Computed values

When BaMgIn₃ in I4̄m2 ([100] axis strained uniaxially by +0.75%) is calculated with r²SCAN, the average volume per atom is 29.6 Å3/atom.
We ran r²SCAN on antiperovskite Ca₃SnO ([111] axis strained uniaxially by -1.5%) and found that its average volume per atom is 22.3 Å3/atom. Experimentally, unstrained Ca3SnO (Pm-3m) has a volume of 22.59 Å³/atom (diffraction).
When C₂₈H₂₀N₂O₄ in C2/c (at p = 1.5 GPa) is calculated with rVV10, the average volume per atom is 8.7 Å3/atom. Experiment gives C28H20N2O4 (C2/c) at ambient pressure a volume of 9.51 Å³/atom (123 K, diffraction).
We ran r²SCAN on NaAgTa2N4 in P1 and found that its average volume per atom is 15.2 Å3/atom.
When WAlO₄ in C2/m is calculated with r²SCAN, the average volume per atom is 9.9 Å3/atom. In experiments on WAlO4 (C2/m), the volume is 9.78 Å³/atom (diffraction).
We ran PET-OMAD-S (machine-learned potential) on Si₅S₆ in C2/m ([100] axis strained uniaxially by -1.6%) and found that its average volume per atom is 16.7 Å3/atom.
When In₆S₂OSe₆ in Imm2 is calculated with SevenNet-0 (machine-learned potential), the average volume per atom is 29.6 Å3/atom.
We ran PET-OMat-S (machine-learned potential) on NbCo₇ in Fm3̄m and found that its average volume per atom is 11.6 Å3/atom.
We ran SevenNet-0 (machine-learned potential) on MnAlO₃ in R3̄ (remark: not the ground state) and found that its average volume per atom is 9.8 Å3/atom.
When NbMnPd6 in P4/mmm is calculated with HSE06, the average volume per atom is 15.1 Å3/atom.
When Au4TeSe5 in I4/m is calculated with PBEsol, the average volume per atom is 20.7 Å3/atom.
When HfAlGe in Cmcm (biaxial ε_∥ = -1.5%, (001) plane) is calculated with PET-OMat-S (machine-learned potential), the average volume per atom is 17.8 Å3/atom.
When Cr₇Ga₃ in C2/m is calculated with PBEsol (remark: doubtful), the average volume per atom is 12.5 Å3/atom.
When Sc4PtNi2Al in R-3m (-0.5% biaxial strain in the (0001) plane) is calculated with HSE12s, the average volume per atom is 17.3 Å3/atom.
We ran PET-OMat-S (machine-learned potential) on TaNb₁₀ in C2/m (biaxial ε_∥ = +1.5%, (001) plane) and found that its average volume per atom is 18.4 Å3/atom.
When LaMnGe in Pmmn (↑↓↑↓ spin order) is calculated with AM05, the average volume per atom is 21.1 Å3/atom.